In experiments on unstrained MgO (Fm-3m), the volume is 9.35 Å³/atom (300 K, diffraction). GGA-PBEsol predicts that MgO (Fm-3m) (+1% biaxial strain in the (111) plane) has a volume per atom of 9 Å³/atom.

Measurements on HfPtSi (Pnma) find a volume of 15.91 Å³/atom (diffraction). LDA predicts that the hafnium platinum silicide HfPtSi (Pnma) has a volume per atom of 15 Å³/atom.

AM05 gives CsCl-type cobalt aluminide a volume per atom of 11 Å³/atom.

GGA-PBEsol gives B2 CaCd (Pm-3m) a volume per atom of 27 Å³/atom.

As measured, unstrained PbTiO3 (P4mm) has a volume of 12.67 Å³/atom (158 K, diffraction). GGA-PBE gives tetragonal lead titanate (P4mm) (biaxial ε∥ = -3%, (001) plane) a volume per atom of 14 Å³/atom.

Measurements on ScAg (Pm-3m) find a volume of 19.86 Å³/atom (diffraction). GGA-PBEsol gives B2 ScAg (Pm-3m) a volume per atom of 19 Å³/atom.

PET-OMAD-S (machine-learned potential) predicts that B2NP (P3m1) (+0.8% [1-100] uniaxial strain) has a volume per atom of 9 Å³/atom.

PET-OMat-S (machine-learned potential) gives D022 titanium trialuminide (under 6 GPa pressure) a volume per atom of 15 Å³/atom.